| Compound | Space group | Case | Method | Remark | Highest zone-center phonon frequency [cm-1] | lab value |
|---|---|---|---|---|---|---|
| magnesium zirconium titanium oxide (Mg2ZrTiO6) | No. 123 | - | MACE-MPA-0 (machine-learned potential) | without LO-TO splitting | 828 | - |
| cubic perovskite barium zirconate | - | biaxially strained by +2% in the (111) plane | DFT (PBE) | without LO-TO splitting | 453 | unstrained BaZrO3 (cubic perovskite, Pm-3m): highest zone-centre phonon = 516 cm⁻¹ (single crystal, infrared reflectivity with Kramers-Kronig analysis) |
| CrPb2O5 | C2/m | +1.6% uniaxial strain along [100] | DFT (PBEsol) | without LO-TO splitting | 889 | - |
| NiCuAl2 | P4/mmm | +1% uniaxial strain along [001] | PET-OMat-S (machine-learned potential) | without LO-TO splitting | 340 | - |
| TiRu3O8 | P2/m | - | SevenNet-l3i5 (machine-learned potential) | without LO-TO splitting | 664 | - |
| B2S2Te | No. 109 | - | DFT (PBE) | without LO-TO splitting | 757 | - |
| sphalerite zinc selenide | - | biaxially strained by +3% in the (001) plane | MACE-MPA-0 (machine-learned potential) | without LO-TO splitting | 184 | unstrained ZnSe (zinc blende, F-43m): highest zone-centre phonon = 205 cm⁻¹ (powder, 300 K, Raman scattering) |
| rutile tin dioxide | - | biaxially strained by +1.2% in the (001) plane | DFT (PBEsol) | without LO-TO splitting | 713 | unstrained SnO2 (rutile (cassiterite), P42/mnm): highest zone-centre phonon = 773 cm⁻¹ (Raman) |
| NaAg2 intermetallic | No. 227 | - | MACE-MPA-0 (machine-learned potential) | without LO-TO splitting | 180 | - |
| Li2AgAl intermetallic | No. 225 | - | RPBE | without LO-TO splitting | 381 | - |
| magnesium cadmium phosphide (Mg3Cd3P4) | No. 111 | - | PET-OMat-S (machine-learned potential) | without LO-TO splitting | 323 | - |
| rocksalt zirconium nitride | - | - | SCAN | without LO-TO splitting | 487 | - |
| aluminum lead vanadium oxide (AlPb2VO6) | No. 38 | - | PET-MAD-S 1.6 (machine-learned potential) | without LO-TO splitting | 783 | - |
| Li4BaSe2I2 | No. 123 | - | DFT (PBEsol) | without LO-TO splitting | 377 | - |
| gallium telluride (GaTe) | - | two-dimensional (2D) nanosheet | DFT (PBEsol) | without LO-TO splitting | 283 | - |
| magnesium zinc oxide (MgZnO2) | No. 26 | +1% [100] uniaxial strain | PET-OMat-S+D3(BJ) (machine-learned potential) | without LO-TO splitting | 554 | - |